Computed values

At the SevenNet-0 (machine-learned potential) level, TiZrPb2O6 in Pmm2, orthorhombic (-3% [010] uniaxial strain) shows an energy relative to the unstrained cell of 4.627 meV/atom and a uniaxial stress, positive in tension of -3.095 GPa.
At the PET-OMAD-S (machine-learned potential) level, Zn2SSe in Cm, monoclinic shows an energy of formation of -0.7 eV per atom.
According to SevenNet-l3i5 (machine-learned potential), rutile SnO2 in P42/mnm (+2% biaxial strain in the (001) plane) has a volume of 13 Å³ per atom. In the lab, unstrained SnO2 (P42/mnm) shows a volume of 11.91 Å³/atom (diffraction).
According to PBEsol, K2TeO3 in P-3 (-4.5% biaxial strain in the (0001) plane) has a strain normal to the (0001) plane of 3.246 %.
At the PBE+U level, Ca2LaMn4O8 in Amm2 shows a largest spin moment on one atom of 4.360 μB.
At the PBE level, Ga2NiGd in Cmmm, orthorhombic shows a volume of 19 Å³ per atom.
At the r2SCAN+rVV10 level, Al3P2As in P3m1 shows a volume of 21 Å³ per atom.
According to HSEsol, D019 GaTi3 in P63/mmc, hexagonal has a calculated band gap of 0.0 eV.
At the PET-OMat-S (machine-learned potential) level, ZnNiGe2 in P-3m1, trigonal shows a volume of 16 Å³ per atom.
According to MACE-MPA-0 (machine-learned potential), In4PAs3 in R3m (-2.4% uniaxial strain along [11-20]) has an energy relative to the unstrained cell of 3.338 meV/atom and a uniaxial stress, positive in tension of -1.549 GPa.
According to MACE-MPA-0 (machine-learned potential), Ge2Sb2Te5 in Cm, monoclinic (-2% (001) biaxial strain) has a volume of 32 Å³ per atom.
At the GFN1-xTB (tight binding) level, Ga4NP3 in P-4m2, tetragonal shows a volume of 20 Å³ per atom.
According to r²SCAN, Nb2Si3C3Sn2 in R3m, rhombohedral has a volume of 16 Å³ per atom.
According to PBE+U, Ho5Eu3FeGa3 in P63mc has a lattice constant a of 10.08 Å and a lattice constant c of 7.338 Å.
According to WC, TaZnPb3P4 in P-43m, cubic (at 8 GPa) has a calculated band gap of 0.0 eV.
According to GW (G₀W₀@PBE), Pb4S2SeTe in Pm, monoclinic has a calculated band gap of 0.6 eV.